With DFT (r2SCAN), we obtain for MgHg2Zn3S6 [P3m1] (at 1 GPa) a lowest zone-centre optic mode frequency (negative when imaginary) of 19.47 cm-1.

Calculations on hexagonal TiNbSiC [#186] with PBEsol+DMFT yield a largest paramagnetic-state d-shell local moment at long times of 0.086 μ_B, a largest instantaneous d-electron local moment of 1.692 μ_B and a QP mass enhancement of 1.086.

Calculations on orthorhombic ordered Cd0.25Zn0.75S [#38] with DFT (r2SCAN) yield a unit-cell edge length a of 3.884 Å, a b of 7.803 Å, a lattice parameter c of 11.06 Å, a theoretical density of 4.328 g/cm3, an average nearest-neighbor distance ⟨dNN⟩ of 2.358 Å and a distance from cadmium to the closest atom in its first coordination shell of 2.486 Å.

With MACE-MPA-0+D3(BJ) (machine-learned potential), we obtain for zircon-type YVO4 (+4.5% [001]/[100] shear strain) (remark: without LO-TO splitting) a highest-frequency Γ mode without LO–TO splitting of 884 cm-1. In experiments on unstrained YVO4 (I41/amd), the highest zone-centre phonon is 891.1 cm⁻¹ (Raman).

With DFT-PBEsol, we obtain for NaCuC2 [P4/mmm] (remark: doubtful) a direction-averaged optical dielectric constant of 4.888 and a directionally averaged long-wavelength refractive index of 2.211.

With rVV10, we obtain for trigonal ordered PtSe1.2Te0.8 [#156] (P = 0.5 GPa) a density of states within about 0.4 eV of the Fermi energy of 0.365 states/eV per atom.

Calculations on tetragonal BaMg2Cu2 [#139] with HSE12s yield a calculated band gap of 0.00 eV.

Calculations on tetragonal LaTa2Ge2 [#139] with DFT (LDA) yield an E_form of -0.56 eV/atom.

With DFT (r2SCAN), we obtain for tetragonal ordered BeSe0.4Te0.6 [#119] (P = 12 GPa) (remark: without LO-TO splitting) a highest-frequency Γ mode without LO–TO splitting of 647 cm-1.

With DFT (r2SCAN), we obtain for trigonal PtPd2 [#164] a phonon-limited in-plane resistivity ρab at 300 K of 10.39 μΩ·cm, a phonon-induced electrical resistivity in the c direction at 300 K of 10.47 μΩ·cm, an electron-phonon interaction constant lambda of 0.406 and an electron mean free path λ (300 K) of 6.825 nm.

With r2SCAN+rVV10, we obtain for trigonal ordered Hf0.2Zr0.8Se2 [#164] (+2% strain applied along the [11-20] axis) a unit-cell edge length a of 3.790 Å, a lattice parameter c of 30.81 Å, a theoretical density of 5.710 g/cm3, an average nearest-neighbor distance ⟨dNN⟩ of 2.682 Å, a distance from selenium to the closest atom in its first coordination shell of 2.670 Å and a longest Se–neighbour distance in the first coordination sphere of 2.702 Å.

Calculations on Fe2Rh6Al3Ga [I4mm] with PET-OMat-S (machine-learned potential) yield a Hill shear modulus of 84.87 GPa, a modulus of elasticity (Hill average) of 220.8 GPa, a frequency of the highest optical mode at Γ in the computed cell of 340.9 cm-1, a ΔE_mix vs. P4/mmm FeRh3Al2 and P4/mmm FeRh3Ga2 of 0.702 meV per atom, a νH of 0.301 and a polycrystalline longitudinal sound velocity of 5.769 km s⁻¹.